Q: What does DFT-r2SCAN give for the (0001) surface of SrHgSn (P63mc)?
A: The E_surf is 0.7 J/m^2.

Q: What does r2SCAN+rVV10 give for CuAu2GeP2 (P-1)?
A: The ΔE_f is -0.1 eV per atom.

Task: estimate the r2SCANh result for CuBeO2 (P4_2/mmc, No. 131).
Answer: theoretical E_g 2.6 eV

Task: estimate the r2SCAN+rVV10 result for Ti3Cu3Sb4 (P4/mmm, No. 123).
Answer: atomic volume 18 Å3/atom

Task: estimate the DFT-r2SCAN result for GeIr2O5 (P-1, No. 2).
Answer: ΔE_f -0.9 eV per atom

Task: estimate the r2SCAN+rVV10 result for Ga2SiS5 (P1, No. 1).
Answer: atomic volume 21 Å3/atom

Q: What does DFT-HSE06 give for BiPaPuO6 (C2/m)?
A: The atomic volume is 13 Å3/atom.

Q: What does r2SCAN+rVV10 give for Hf3Te5 (P-1, No. 2)?
A: The atomic volume is 29 Å3/atom.

Q: What does r2SCAN+rVV10 give for B1 magnesium selenide?
A: The bulk modulus B_0 is 68 GPa.
Experimentally, it has a bulk modulus of 62.8 GPa (powder, energy-dispersive X-ray diffraction under pressure).

Task: estimate the r2SCAN+rVV10 result for GeMo2O7 (Pnma, No. 62).
Answer: ΔE_f -2.0 eV per atom

Task: estimate the a learned potential, harmonic, on a structure that the potential relaxed and DFT didn't result for Li2Sc3P3S (P3m1, No. 156).
Answer: lowest zone-center optical phonon frequency (MLIP, imaginary shown as negative) 39 cm^-1, ω_max(Γ) (MLIP, no LO-TO splitting) 474 cm^-1, minimum phonon frequency over cell-doubling q-points with a machine-learned interatomic potential (negative values denote imaginary frequencies) 18 cm^-1, largest imaginary phonon frequency from a machine-learning potential (given as negative, 0 if none) 0 cm^-1, phonon ω_max (MLIP) 546 cm^-1 and average vibrational frequency calculated with a machine-learned force field 274 cm^-1

Task: estimate the DFT-r2SCAN result for Mn4Ni3Al (Imm2, No. 44).
Answer: maximum local moment m_max 3.59 μ_B, saturation magnetic polarisation J_s 0.98 T, abs(P(E_F)) 33 % and E(lowest non-FM order) − E(FM) -149 meV per magnetic atom

Q: What does DFT-r2SCAN give for V5B2As (I4/mcm, No. 140)?
A: The bulk modulus B_0 is 237 GPa.

Q: What does DFT-r2SCAN give for Hf3N4 (Cmcm)?
A: The crystallographic density D_x is 11.82 g/cc and the cohesive energy is 7.32 eV per atom.
Measurements on Hf3N4 (cubic (c-Hf3N4), I-43d) find a density of 13.06 g/cm³.

Q: What does DFT-HSE06 give for CuFeSi2N4 (Pc, No. 7)?
A: The theoretical E_g^dir is 2.06 eV.

Q: What does r2SCAN+U give for Cu5FeSc6O13 (P-6m2, No. 187)?
A: The ΔE_f is -2.7 eV per atom.

Task: estimate the r2SCAN+rVV10 result for NiFeAl2S5 (R3m).
Answer: ΔE_f -0.9 eV per atom

Q: What does DFT-r2SCAN give for B2As (C2/m, No. 12)?
A: The total magnetic moment per atom is 0.0 μB/atom.

Task: estimate the DFT-r2SCAN result for TiMo3B8 (P6/mmm).
Answer: theoretical E_g 0.0 eV

Q: What does harmonic phonons (r2SCAN+U, with PBEsol+U's Born charges) give for Li5Mn7O16 (P2/m)?
A: The lowest q = 0 optical phonon wavenumber at the r2SCAN+U level (negative for an unstable mode) is 117 cm^-1, the ω_max(Γ) (r2SCAN+U, no LO-TO splitting) is 692 cm^-1, the minimum phonon frequency over cell-doubling q-points calculated with r2SCAN+U (negative values indicate imaginary modes) is 50 cm^-1, the wavenumber of the largest imaginary mode at the r²SCAN+U level (written as negative, 0 if absent) is 0 cm^-1, the maximum phonon frequency ω_max calculated with r²SCAN+U is 735 cm^-1 and the average phonon frequency (r2SCAN+U) is 430 cm^-1.

Q: What does DFT-r2SCAN give for SnGeS2 (P21)?
A: The crystallographic density D_x is 4.16 g/cc, the energy relative to competing phases is 70 meV per atom and the cohesive energy is 3.57 eV per atom.

Task: estimate the DFT-r2SCAN result for BaIr2Si2 (I4/mmm, No. 139).
Answer: ΔE_f -0.9 eV per atom

Task: estimate the DFT-r2SCAN result for NbWMn4 (P6_3mc, No. 186).
Answer: total magnetic moment per atom 0.0 μB/atom

Q: What does r2SCAN+rVV10 give for SnMoO3 (P-1, No. 2)?
A: The atomic volume is 15 Å3/atom.